Computed values

Experimentally, Pd (Fm-3m) has a shear modulus of 43 GPa (polycrystal) and a Young's modulus of 121 GPa (isotropic mean value). According to MACE-MPA-0 (machine-learned potential), dhcp palladium (No. 194) has an isotropic shear modulus μ (Hill approximation) of 46.20 GPa, a Young's modulus (Voigt–Reuss–Hill average) of 125.0 GPa, an elastic stiffness constant C11 of 206.7 GPa, an elastic stiffness constant C12 of 125.5 GPa, an elastic stiffness constant C13 of 90.74 GPa and an elastic stiffness constant C33 of 247.0 GPa.

In experiments on InN (P63mc), the C12 is 104 GPa (298 K). In experiments on InN (P63mc), the C11 is 225 GPa (film, grazing-incidence inelastic x-ray scattering), the C13 is 108 GPa (film, grazing-incidence inelastic x-ray scattering) and the C33 is 265 GPa (film, grazing-incidence inelastic x-ray scattering). According to PBEsol, wurtzite indium nitride has an isotropic shear modulus μ (Hill approximation) of 53.92 GPa, a Young's modulus (Voigt–Reuss–Hill average) of 142.8 GPa, an elastic stiffness constant C11 of 214.1 GPa, an elastic stiffness constant C12 of 106.3 GPa, an elastic stiffness constant C13 of 87.96 GPa and an elastic stiffness constant C33 of 222.4 GPa.

At the PET-OMat-S (machine-learned potential) level, Li4CoF7 (No. 216) (remark: doubtful: the cell is unstable against strain in DFT) shows an isotropic shear modulus μ (Hill approximation) of 21.00 GPa, a Young's modulus (Voigt–Reuss–Hill average) of 55.28 GPa, an elastic stiffness constant C11 of 66.93 GPa, an elastic stiffness constant C12 of 41.85 GPa and an elastic stiffness constant C44 of 29.65 GPa.

At the EAM (force field) level, CuAl3 (Pm-3m) shows an isotropic shear modulus μ (Hill approximation) of 39.93 GPa, a Young's modulus (Voigt–Reuss–Hill average) of 106.2 GPa, a ΔE relative to P-3m1 of -36.39 meV atom⁻¹, a Poisson's ratio (Hill) of 0.330, a polycrystalline longitudinal elastic wave velocity v_l of 6.383 km s⁻¹ and a speed of sound (shear waves, polycrystal) of 3.219 km s⁻¹.